Computed values

TiHf2TaO8 (Pmmm, No. 47) by PET-OMat-S (machine-learned potential) (remark: without LO-TO splitting) => maximum zone-center phonon frequency (no LO-TO splitting) 765 cm^-1
TaNb4N5 (P-6m2, No. 187) by PET-OMat-S (machine-learned potential) (remark: without LO-TO splitting) => maximum zone-center phonon frequency (no LO-TO splitting) 648 cm^-1
RuNiCuAl3 (Cmcm, No. 63) by SevenNet-0 (machine-learned potential) (remark: doubtful: it relaxed to a cell whose proportions differ from the given one's by over 8%; without LO-TO splitting) => maximum zone-center phonon frequency (no LO-TO splitting) 366 cm^-1
Pt2LiZn (P4/mmm) by DFT-r2SCAN (remark: without LO-TO splitting) => maximum zone-center phonon frequency (no LO-TO splitting) 458 cm^-1
niobium phosphide (NbP) (I4_1md, No. 109), +0.5% biaxial strain in the (001) plane by MACE-MPA-0 (machine-learned potential) (remark: without LO-TO splitting) => maximum zone-center phonon frequency (no LO-TO splitting) 277 cm^-1 [measured: unstrained NbP (I41md): highest zone-centre phonon = 391 cm⁻¹ (single crystal, Raman at room temperature)]
BaSnZr2O6 (P4/mmm) by DFT-PBEsol (remark: without LO-TO splitting) => maximum zone-center phonon frequency (no LO-TO splitting) 748 cm^-1
Na2PdC2 (P-3m1, No. 164), -2% biaxial strain in the (0001) plane by DFT-PBEsol (remark: without LO-TO splitting) => maximum zone-center phonon frequency (no LO-TO splitting) 1849 cm^-1 [measured: unstrained Na2PdC2 (P-3m1): highest zone-centre phonon = 1862 cm⁻¹ (powder, Raman)]
WS2, sheet by DFT (LDA) (remark: without LO-TO splitting) => maximum zone-center phonon frequency (no LO-TO splitting) 443 cm^-1
magnesium germanium nitride (MgGeN2) (R3m, No. 160), +0.75% biaxial strain in the (0001) plane by DFT-r2SCAN (remark: without LO-TO splitting) => maximum zone-center phonon frequency (no LO-TO splitting) 830 cm^-1
titanium aluminide (TiAl) (Cmmm, No. 65) by rev-vdW-DF2 (remark: without LO-TO splitting) => maximum zone-center phonon frequency (no LO-TO splitting) 304 cm^-1
Ge5Si (P-3m1, No. 164), -1% biaxial strain in the (0001) plane by DFT (LDA) (remark: doubtful: differences from other cells or methods may come from unequal k-meshes, smearings or other settings; without LO-TO splitting) => maximum zone-center phonon frequency (no LO-TO splitting) 408 cm^-1
iridium monosilicide (IrSi) (P2_13, No. 198) by SevenNet-0 (machine-learned potential) (remark: without LO-TO splitting) => maximum zone-center phonon frequency (no LO-TO splitting) 281 cm^-1
W3Co3Ge2Si (P-6, No. 174) by MACE-MPA-0 (machine-learned potential) (remark: without LO-TO splitting) => maximum zone-center phonon frequency (no LO-TO splitting) 396 cm^-1
HgCdSeTe (P3m1) by Stillinger-Weber (force field) (remark: without LO-TO splitting) => maximum zone-center phonon frequency (no LO-TO splitting) 240 cm^-1
hexagonal indium nitride, -3% biaxial strain in the (10-10) plane by DFT (LDA) (remark: without LO-TO splitting) => maximum zone-center phonon frequency (no LO-TO splitting) 598 cm^-1 [measured: InN (F-43m): highest zone-centre phonon = 457 cm⁻¹ (film, Raman scattering)]
germanium dichloride (GeCl2), 2D slab by DFT-PBEsol (remark: without LO-TO splitting) => maximum zone-center phonon frequency (no LO-TO splitting) 262 cm^-1
GaBP2 (P-4m2, No. 115), on the lattice of InBP2 by SevenNet-0 (machine-learned potential) (remark: without LO-TO splitting) => maximum zone-center phonon frequency (no LO-TO splitting) 570 cm^-1
A15 trivanadium silicide, +1% biaxial strain in the (111) plane by DFT-r2SCAN (remark: without LO-TO splitting) => maximum zone-center phonon frequency (no LO-TO splitting) 350 cm^-1
TiTaAg2 (P4/mmm, No. 123) by EAM (force field) (remark: doubtful: it relaxed to a cell whose proportions differ from the given one's by over 8%; without LO-TO splitting) => maximum zone-center phonon frequency (no LO-TO splitting) 205 cm^-1
Zr2GeSiS2 (P-4m2, No. 115), +1.6% biaxial strain in the (001) plane by DFT-PBEsol (remark: without LO-TO splitting) => maximum zone-center phonon frequency (no LO-TO splitting) 316 cm^-1
CdZnO2 (P3m1, No. 156) by MACE-MPA-0 (machine-learned potential) (remark: without LO-TO splitting) => maximum zone-center phonon frequency (no LO-TO splitting) 512 cm^-1
CoPt2NiGe4 (Pm, No. 6) by PET-OMat-S (machine-learned potential) (remark: without LO-TO splitting) => maximum zone-center phonon frequency (no LO-TO splitting) 270 cm^-1
K2TaVO6 (P4/mmm, No. 123) by DFT-r2SCAN (remark: without LO-TO splitting) => maximum zone-center phonon frequency (no LO-TO splitting) 792 cm^-1
zinc-blende silicon carbide, -1% biaxial strain in the (111) plane by DFT-PBEsol (remark: without LO-TO splitting) => maximum zone-center phonon frequency (no LO-TO splitting) 807 cm^-1 [measured: unstrained SiC (3C (zinc blende), F-43m): highest zone-centre phonon = 797.5 cm⁻¹ (292 K, FTIR reflectance)]
PtCo2NiSi8 (R3m, No. 160) by PET-OMat-S (machine-learned potential) (remark: without LO-TO splitting) => maximum zone-center phonon frequency (no LO-TO splitting) 393 cm^-1
InVSi2S2 (P4mm, No. 99) by SevenNet-l3i5 (machine-learned potential) (remark: doubtful: it relaxed to a cell whose proportions differ from the given one's by over 8%; without LO-TO splitting) => maximum zone-center phonon frequency (no LO-TO splitting) 307 cm^-1
tetragonal barium titanate, +1.6% biaxial strain in the (100) plane by PBE+U (remark: without LO-TO splitting) => maximum zone-center phonon frequency (no LO-TO splitting) 466 cm^-1 [measured: unstrained BaTiO3 (P4mm): highest zone-centre phonon = 515 cm⁻¹ (single crystal, Raman)]
SrCaHf2O6 (Pmm2, No. 25) by SevenNet-0 (machine-learned potential) (remark: without LO-TO splitting) => maximum zone-center phonon frequency (no LO-TO splitting) 817 cm^-1
YScInN3 (P3m1, No. 156), +3% biaxial strain in the (0001) plane by DFT-PBE (remark: without LO-TO splitting) => maximum zone-center phonon frequency (no LO-TO splitting) 539 cm^-1
EuCu (Pm-3m) by PET-OMat-S (machine-learned potential) (remark: without LO-TO splitting) => maximum zone-center phonon frequency (no LO-TO splitting) 114 cm^-1
GaB2As3 (Imm2, No. 44), +1% biaxial strain in the (001) plane by DFT-r2SCAN (remark: without LO-TO splitting) => maximum zone-center phonon frequency (no LO-TO splitting) 637 cm^-1
BaCa (Pm-3m, No. 221) by SevenNet-0 (machine-learned potential) (remark: without LO-TO splitting) => maximum zone-center phonon frequency (no LO-TO splitting) 95 cm^-1